compound & space group & case & measured & functional & remark & result \\
\hline
Mn₂B (manganese boride) & No. 140 & - & a = 5.15, c = 4.21 Å (CuAl2 type (C16)), density = 7.2 g/cm³ (CuAl2 type, directly measured, not X-ray, direct density measurement) & r2SCAN meta-GGA & - & lattice parameter along the a axis 5.022 Å; c 4.071 Å; density ρ 7.808 g/cm^3; mean NN distance 2.110 Å; shortest B–neighbor distance in the first coordination shell 2.036 Å; longest center-to-vertex distance in the B coordination polyhedron 2.147 Å \\
Fe₇Sn intermetallic & No. 139 & - & - & GGA-PBEsol & - & lattice parameter along the a axis 4.022 Å; c 11.90 Å; density ρ 8.793 g/cm^3; mean NN distance 2.464 Å; shortest Sn–neighbor distance in the first coordination shell 2.581 Å; longest center-to-vertex distance in the Sn coordination polyhedron 2.973 Å \\
In₄Al₂NAs₅ & No. 156 & under biaxial strain of -3% in the (0001) plane & - & r2SCAN meta-GGA & - & lattice parameter along the a axis 3.965 Å; c 20.41 Å; density ρ 5.390 g/cm^3; mean NN distance 2.382 Å; shortest In–neighbor distance in the first coordination shell 2.358 Å; longest center-to-vertex distance in the In coordination polyhedron 2.630 Å \\
La₂NiCuSi₄ (lanthanum nickel copper silicide) & No. 38 & under biaxial strain of +2.4% in the (001) plane & - & r2SCAN meta-GGA & - & lattice parameter along the a axis 4.200 Å; lattice parameter b 4.352 Å; c 16.50 Å; density ρ 5.644 g/cm^3; mean NN distance 2.558 Å; shortest Cu–neighbor distance in the first coordination shell 2.369 Å \\
Mg2PN3 & Cmc21 & +2.4% biaxial strain in the (100) plane & Mg2PN3 (Cmc21): a = 9.759, b = 5.635, c = 4.743 Å (diffraction, on the paper's own axes) & HSE06 hybrid DFT & - & lattice parameter along the a axis 9.560 Å; lattice parameter b 5.777 Å; c 4.805 Å; density ρ 3.044 g/cm^3; mean NN distance 1.779 Å; shortest N–neighbor distance in the first coordination shell 1.615 Å \\
FeZnPb₂O₆ (iron zinc lead oxide) & No. 146 & - & - & r2SCAN meta-GGA & - & lattice parameter along the a axis 5.476 Å; c 14.49 Å; density ρ 8.362 g/cm^3; mean NN distance 2.055 Å; shortest O–neighbor distance in the first coordination shell 1.997 Å; longest center-to-vertex distance in the O coordination polyhedron 2.442 Å \\
CoAl2Si2 & C2/m & - & - & r2SCAN meta-GGA & - & lattice parameter along the a axis 8.419 Å; lattice parameter b 3.670 Å; c 9.058 Å; density ρ 4.036 g/cm^3; mean NN distance 2.345 Å; angle between the a and c axes of the conventional cell 96.26 deg \\
HfZr₂Pt₄Ge₄ (hafnium zirconium platinum germanide) & No. 71 & - & - & r2SCAN meta-GGA & - & lattice parameter along the a axis 4.092 Å; lattice parameter b 6.894 Å; c 13.37 Å; density ρ 12.61 g/cm^3; mean NN distance 2.578 Å; shortest Zr–neighbor distance in the first coordination shell 2.938 Å \\
Fe₆InSb (iron indium antimonide) & No. 123 & under biaxial strain of +2.4% in the (001) plane & - & GGA-PBEsol & - & lattice parameter along the a axis 3.830 Å; c 7.238 Å; density ρ 8.941 g/cm^3; mean NN distance 2.632 Å; shortest Fe–neighbor distance in the first coordination shell 2.629 Å; longest center-to-vertex distance in the Fe coordination polyhedron 2.708 Å \\
NiAl2 & C2/m & +0.75% biaxial strain in the (100) plane & - & r2SCAN meta-GGA & - & lattice parameter along the a axis 13.30 Å; lattice parameter b 2.800 Å; c 4.493 Å; density ρ 4.656 g/cm^3; mean NN distance 2.474 Å; shortest Ni–neighbor distance in the first coordination shell 2.442 Å \\
Zr₈OsRu intermetallic & No. 2 & +0.8% [001] uniaxial strain & - & r2SCAN meta-GGA & - & lattice parameter along the a axis 5.831 Å; lattice parameter b 5.831 Å; c 6.675 Å; density ρ 8.138 g/cm^3; mean NN distance 2.828 Å; shortest Os–neighbor distance in the first coordination shell 2.825 Å \\
Ba₂TlPCl₂ & No. 187 & under biaxial strain of +4.5% in the (0001) plane & - & r2SCAN meta-GGA & - & lattice parameter along the a axis 4.700 Å; c 11.62 Å; density ρ 4.338 g/cm^3; mean NN distance 3.285 Å; shortest Ba–neighbor distance in the first coordination shell 3.243 Å; strain perpendicular to the (0001) plane -2.619 % \\
Sn₂ZrS₃Te₃ & No. 156 & +0.8% [112̄0] uniaxial strain & - & r2SCAN+rVV10 & - & lattice parameter along the a axis 3.864 Å; c 19.12 Å; density ρ 5.397 g/cm^3; mean NN distance 2.735 Å; shortest Sn–neighbor distance in the first coordination shell 2.624 Å; longest center-to-vertex distance in the Sn coordination polyhedron 2.902 Å \\
Y4HfRh5 & P4/mmm & +0.5% uniaxial strain along [001] & - & r2SCAN meta-GGA & - & lattice parameter along the a axis 3.333 Å; c 17.49 Å; density ρ 8.964 g/cm^3; mean NN distance 2.889 Å; shortest Hf–neighbor distance in the first coordination shell 2.796 Å; longest center-to-vertex distance in the Hf coordination polyhedron 2.796 Å \\
1T-TaS₂ & - & -2% [112̄0] uniaxial strain & unstrained TaS2 (1s, P-3m1): density = 7.1 g/cm³ (pycnometry); unstrained TaS2 (α, CdI2 type (C6), P-3m1): a = 3.346, c = 5.86 Å (X-ray diffraction) & r2SCAN+D3(BJ) & - & lattice parameter along the a axis 3.360 Å; c 5.935 Å; density ρ 7.103 g/cm^3; mean NN distance 2.457 Å; shortest Ta–neighbor distance in the first coordination shell 2.457 Å; longest center-to-vertex distance in the Ta coordination polyhedron 2.467 Å \\
TiSnTaS₆ (titanium tin tantalum sulfide) & No. 146 & - & - & r2SCAN+D3(BJ) & - & lattice parameter along the a axis 6.189 Å; c 17.25 Å; density ρ 4.699 g/cm^3; mean NN distance 2.428 Å; shortest S–neighbor distance in the first coordination shell 2.408 Å; longest center-to-vertex distance in the S coordination polyhedron 2.604 Å \\
As4SO7 & P-1 & at 3 GPa & - & r2SCAN+D3(BJ) & - & lattice parameter along the a axis 6.510 Å; lattice parameter b 7.043 Å; c 7.765 Å; density ρ 4.307 g/cm^3; mean NN distance 1.750 Å; shortest S–neighbor distance in the first coordination shell 2.019 Å \\
Na₄GaCl₅ (sodium gallium chloride) & No. 12 & under biaxial strain of +2% in the (001) plane & - & HSE06 hybrid DFT & - & lattice parameter along the a axis 13.79 Å; lattice parameter b 4.122 Å; c 9.912 Å; density ρ 2.310 g/cm^3; mean NN distance 2.842 Å; shortest Cl–neighbor distance in the first coordination shell 2.805 Å \\
Pb₃Au₂Zn₂P₄ (lead gold zinc phosphide) & No. 164 & - & - & r2SCAN meta-GGA & - & lattice parameter along the a axis 4.148 Å; c 16.09 Å; density ρ 8.798 g/cm^3; mean NN distance 2.633 Å; shortest Pb–neighbor distance in the first coordination shell 3.095 Å; longest center-to-vertex distance in the Pb coordination polyhedron 3.554 Å \\
TiFe₄In intermetallic & No. 216 & - & - & r2SCAN meta-GGA & doubtful & lattice parameter along the a axis 6.916 Å; density ρ 7.752 g/cm^3; mean NN distance 2.581 Å \\
CrMoP₂ (chromium molybdenum phosphide) & No. 187 & 12% unlike-species pairs, P6̄m2 ordering & - & r2SCAN meta-GGA & - & lattice parameter along the a axis 3.166 Å; c 12.29 Å; density ρ 6.531 g/cm^3; mean NN distance 2.369 Å \\
AgAlGeS₄ & No. 82 & -2% [001] uniaxial strain & - & GGA-PBEsol & - & lattice parameter along the a axis 5.647 Å; c 9.615 Å; density ρ 3.636 g/cm^3; mean NN distance 2.280 Å; shortest S–neighbor distance in the first coordination shell 2.238 Å; longest center-to-vertex distance in the S coordination polyhedron 2.498 Å \\
HfMnAu6 & C2/m & - & - & GGA-PBEsol & - & lattice parameter along the a axis 8.957 Å; lattice parameter b 4.139 Å; c 8.301 Å; density ρ 17.28 g/cm^3; mean NN distance 2.838 Å; angle between the a and c axes of the conventional cell 117.9 deg \\
Ta₄Pd₃Au intermetallic & No. 6 & - & - & r2SCAN meta-GGA & - & lattice parameter along the a axis 5.339 Å; lattice parameter b 4.600 Å; c 5.470 Å; density ρ 15.34 g/cm^3; mean NN distance 2.671 Å; angle between the a and c axes of the conventional cell 92.21 deg \\